Calculated properties

With optB88-vdW, we obtain for TiAlCu2 (P4mm) (on the lattice of TiCoCu2) a computed energy gap of 0.0 eV.
With PET-OMAD-S (machine-learned potential), we obtain for Ti₃TaC₄ (Pm3̄m, #221) a formation enthalpy of -0.9 eV per atom.
Calculations on Pd (under an applied pressure of 10 GPa) with PBEsol yield an intrinsic resistivity at 300 K of 7 uOhm cm. Measurements on Pd (Fm-3m) at ambient pressure find a resistivity of 10.8 μΩ cm (293 K).
With r2SCAN, we obtain for CaF2-type CoSi₂ (under an applied pressure of 20 GPa) a λep of 0.339 and an electronic mean free path at T = 300 K of 13.77 nm.
Calculations on GaN with PBEsol (remark: without LO-TO splitting) yield a highest optical phonon frequency at Γ of 680 cm⁻¹. When it is measured, the highest zone-centre phonon is 692 cm⁻¹ (300 K, inelastic x-ray scattering).
With r2SCAN, we obtain for IrO₂ (P4₂/mnm, #136) (under an applied pressure of 4.5 GPa) a ρλ along the c-axis of 15.89 10⁻¹⁶ Ω m².
Calculations on zinc-blende CuBr with PBEsol yield an a-axis length of 5.589 Å, a theoretical density of 5.459 g cm⁻³, a ⟨dNN⟩ of 2.420 Å, a shortest center-to-vertex distance in the Cu coordination polyhedron of 2.420 Å and a longest Cu bond length in the first coordination shell of 2.420 Å. Experimentally, it has a = 5.691 Å (sphalerite, 298 K) and a density of 5.05 g/cm³.
With r²SCAN+rVV10, we obtain for rock-salt NaBr (Fm3̄m, #225) a cell volume per atom of 25 A^3/atom. Experiment gives NaBr (Fm-3m) a volume of 26.65 Å³/atom (305 K, diffraction).
With LDA, we obtain for D022 VPt3 (I4/mmm) a net magnetic moment μ of 0.0 Bohr magnetons per atom. Experimentally, it has a saturation moment per atom of 0.025 μB (4.2 K, high-field magnetization to 150 kOe).
With PBEsol, we obtain for Ti2CuAl (P4/mmm) a formation enthalpy of -0.2 eV per atom.
With HSE06, we obtain for KLaS2 (R-3m) a computed direct gap Eg,dir of 3.666 eV.
Calculations on AlB2-type MgB2 (P6/mmm) (+1.6% uniaxial strain along [0001], other dimensions held) with PBEsol yield a (ρλ)_ab of 8.257 10⁻¹⁶ Ω m², a ρλ along the c-axis of 11.28 10⁻¹⁶ Ω m², a strain energy of 2.095 meV per atom and a uniaxial normal stress (compression negative) of 4.031 GPa.
With PBEsol, we obtain for hcp Re (P6₃/mmc, #194) (under an applied pressure of 8 GPa) an elastic Debye temperature θD of 412.6 K. As measured, Re (P63/mmc) at ambient pressure has a Debye temperature of 450 K (calorimetric, low-temperature limit).
With PBEsol, we obtain for Li₃NaTe₂ (Pn3̄m, #224) a formation enthalpy of -0.9 eV per atom.
Calculations on rhombohedral NaN₃ with PBEsol (remark: doubtful; without LO-TO splitting) yield a highest optical phonon frequency at Γ of 2179 cm⁻¹.
With PBEsol, we obtain for Sr₂CaNBi (P4/mmm, #123) an incompressibility of 51 GPa.
With PBEsol, we obtain for In2PAs (P3m1) a Voigt–Reuss–Hill shear modulus of 28.41 GPa, a Young's modulus (Voigt–Reuss–Hill average) of 73.65 GPa, a C11 of 101.5 GPa, a C12 of 44.92 GPa, a C13 of 32.86 GPa and a C33 of 117.2 GPa.
Calculations on Heusler AlCu₂Hf (Fm3̄m, #225) with PBEsol yield a formation enthalpy of -0.3 eV per atom.
Calculations on Al₂SeS (R3m, #160) (cell parameters taken from Ga₂SeS) with HSE06@PBE yield a computed energy gap of 1.8 eV.
Calculations on Ir₃LaB₂ (P6/mmm, #191) with PET-MAD-S 1.6 (machine-learned potential) yield a cell volume per atom of 14 A^3/atom. In experiments on Ir3LaB2 (P6/mmm), the volume is 13.82 Å³/atom (diffraction).
Calculations on fluorite-type BaF₂ with PBEsol yield a Hill-averaged Poisson ratio of 0.317, a polycrystalline longitudinal elastic wave velocity vl of 4.386 km s⁻¹, a transverse sound velocity vt of the polycrystalline aggregate of 2.271 km s⁻¹ and an elastic Debye temperature θD of 282.6 K. Measurements on it find a Poisson's ratio of 0.3, a longitudinal speed of sound of 4.35 km/s (fluorite, polycrystal), a transverse speed of sound of 2.284 km/s (fluorite, 298 K, Hill average, pulse superposition) and a Debye temperature of 280.8 K (fluorite, single crystal, 298 K, from elastic constants, from Hill average velocities, ultrasonic pulse).
Calculations on Li₂MgO₂ (P3̄m1, #164) with PBE+D3(BJ) yield a formation enthalpy of -2.3 eV per atom.
Calculations on TaSiC2 (P3m1) with LDA yield an average DOS within approximately ±0.2 eV of the Fermi level of 0.519 states/eV per atom and a mean magnitude of the group velocity on the Fermi surface of 3.219 10⁵ m/s.
With LAK, we obtain for Ca₃NSb (Pm3̄m, #221) a formation enthalpy of -1.1 eV per atom.
Calculations on Ga2AlP2Sb (I-4m2) (on the lattice of Ga2AlP2As) with PBEsol yield a me* of 0.16 mₑ.
Calculations on hcp Mg (P6₃/mmc, #194) with r2SCAN yield an average DOS within approximately ±0.2 eV of the Fermi level of 0.372 states/eV per atom, a mean magnitude of the group velocity on the Fermi surface of 9.995 10⁵ m/s, a direction-averaged Drude plasma frequency of 7.339 eV, a Drude ħω_p (ab-plane component) of 7.215 eV, a Drude ħω_p (c-axis component) of 7.580 eV and a bulk resistivity × MFP, directional mean of 10.51 10⁻¹⁶ Ω m².
With PET-MAD-S 1.6 (machine-learned potential), we obtain for ZnO (biaxially strained by -0.8% in the (0001) plane) an isotropic average of the lattice thermal conductivity tensor at 300 K of 55.88 W/(m·K), a lattice thermal conductivity κ⊥ (normal to c) at 300 K of 50.74 W/(m·K), a c-axis lattice thermal conductivity at 300 K of 66.15 W/(m·K) and an average lattice thermal conductivity of the isotopically pure crystal at 300 K of 63.05 W/(m·K). Experiment gives unstrained ZnO (P63mc) a thermal conductivity of 60 W/(m K) (300 K) and a thermal conductivity of 55 W/(m K) (along c, 295 K, time-domain thermoreflectance). Experiment gives unstrained ZnO (wurtzite, P63mc) a thermal conductivity of 60 W/(m K) (in the basal plane).
With PBEsol, we obtain for 1T-NbTe₂ (P3̄m1, #164) (cell parameters taken from PdTe₂) a computed energy gap of 0.0 eV. As measured, unstrained NbTe2 (phase not stated) has a band gap of 0 eV (metallic, no gap).
Calculations on zinc-blende ZnSe (F-43m) with PBE yield a Voigt–Reuss–Hill shear modulus of 27.04 GPa, a Young's modulus (Voigt–Reuss–Hill average) of 70.00 GPa, a C11 of 79.52 GPa, a C12 of 45.32 GPa and a C44 of 36.77 GPa. As measured, it has a shear modulus of 29.1 GPa, a Young's modulus of 67.2 GPa (cubic), a C11 of 81 GPa (cubic, 293 K), a C12 of 49.8 GPa (298 K) and a C44 of 40.7 GPa (cubic, single crystal, 298 K).
Calculations on BiTlS₂ (R3̄m, #166) with PBEsol (remark: without LO-TO splitting) yield a highest optical phonon frequency at Γ of 237 cm⁻¹.
Calculations on Pt2Ga3 (P-3m1) with PBE yield an average DOS within approximately ±0.2 eV of the Fermi level of 0.226 states/eV per atom.
Calculations on Al₂BP₃ (P3m1, #156) with PBEsol yield an elastic Debye temperature θD of 598.4 K.